Q: What does PBE+D2 give for AsLiSe₂ (space group P4/mmm)?
A: The volume per atom is 19.4 A^3/atom.
Measurements on AsLiSe2 (Cc) find a volume of 21.74 Å³/atom (100 K, diffraction).

Q: What does SevenNet-0 (machine-learned potential) give for Cs2Sc2SO3 (space group R-3m)?
A: The volume per atom is 27.6 A^3/atom.

Task: estimate the MACE-MPA-0 (machine-learned potential) result for CdZnTe2 (space group Pmn21) (+2% biaxial strain in the (001) plane).
Answer: volume per atom 34.1 A^3/atom

Q: What does PBEsol give for TaNi3Cu3Ga (space group Pmmm) (at 4 GPa)?
A: The volume per atom is 11.8 A^3/atom.

Task: estimate the MACE-MPA-0+D3(BJ) (machine-learned potential) result for SeTeW (space group P6̄m2).
Answer: volume per atom 22.4 A^3/atom

Task: estimate the SevenNet-0 (machine-learned potential) result for O₆SW (space group P4mm).
Answer: volume per atom 12.8 A^3/atom

Task: estimate the PET-MAD-S 1.6 (machine-learned potential) result for BaCaO₆Ti₂ (space group Fm3̄m).
Answer: volume per atom 12.1 A^3/atom

Task: estimate the PBEsol result for SnPbSeTe (space group P4/mmm) (+3% uniaxial strain along [001]).
Answer: volume per atom 30.7 A^3/atom

Q: What does revPBE give for tetragonal hafnium(IV) oxide (-1% biaxial strain parallel to (110))?
A: The volume per atom is 11.4 A^3/atom.
When unstrained HfO2 (P21/c) is measured, the volume is 11.53 Å³/atom (diffraction).

Task: estimate the PBE result for La₂O₉Ti₃Y (space group P3̄m1).
Answer: volume per atom 12.2 A^3/atom

Q: What does PBE give for PbSnSe2 (space group P4/mmm)?
A: The volume per atom is 28.9 A^3/atom.

Task: estimate the PBE+D3 result for 4H-zinc monosulfide (space group P6₃mc) (relaxed from P63mc polymorph 1).
Answer: volume per atom 19.5 A^3/atom
In the lab, it shows a volume of 19.81 Å³/atom (4-layer polytype, diffraction).

Q: What does PET-OMAD-S (machine-learned potential) give for BiVO₄ (bismuth vanadium tetraoxide) (space group Cmmm)?
A: The volume per atom is 12.7 A^3/atom.
Experiment gives BiVO4 (Pbcn) a volume of 13.51 Å³/atom (diffraction).

Task: estimate the r2SCAN result for GeS₃Sn₄Te₂ (space group R3m).
Answer: volume per atom 27.1 A^3/atom

Q: What does PET-MAD-S 1.6 (machine-learned potential) give for CaGe₂MgSi₂ (space group R3m) (-1.5% uniaxial deformation along [11̄00])?
A: The volume per atom is 21.1 A^3/atom.

Task: estimate the SevenNet-l3i5 (machine-learned potential) result for GeN₈Si₃Sn₂ (space group Pm).
Answer: volume per atom 12.9 A^3/atom

Q: What does PBEsol give for CdCuS₂ (space group P3m1)?
A: The volume per atom is 20.4 A^3/atom.

Q: What does LDA give for Co₄GeMn₂Sb (space group R3̄m) (-3% biaxial strain parallel to (0001))?
A: The volume per atom is 11.4 A^3/atom.

Q: What does PBE give for NaLi2CuZrSe4 (space group P-42m)?
A: The volume per atom is 26.9 A^3/atom.

Task: estimate the PBE result for HgSO₄ (mercury(II) sulfate) (space group F4̄3m) (external pressure of 2 GPa).
Answer: volume per atom 24.7 A^3/atom
Measurements on HgSO4 (Pmn21) at ambient pressure find a volume of 12.59 Å³/atom (diffraction).

Task: estimate the PET-OMat-S (machine-learned potential) result for rhombohedral barium metatitanate (+2% biaxial strain parallel to (0001)).
Answer: volume per atom 14.1 A^3/atom
As measured, unstrained BaTiO3 (R3m) has a volume of 12.84 Å³/atom (diffraction).

Task: estimate the LDA result for wurtzite copper monoiodide.
Answer: volume per atom 26.2 A^3/atom
Measurements on it find a volume of 28.51 Å³/atom (diffraction).

Q: What does MACE-MPA-0 (machine-learned potential) give for O₅TaV (space group Pmn2₁)?
A: The volume per atom is 13.4 A^3/atom.
In experiments on O5TaV (Pnma), the volume is 16.19 Å³/atom (diffraction).

Task: estimate the PET-MAD-S 1.6 (machine-learned potential) result for HfO₅W (space group I4mm) (external pressure of 9 GPa).
Answer: volume per atom 17.8 A^3/atom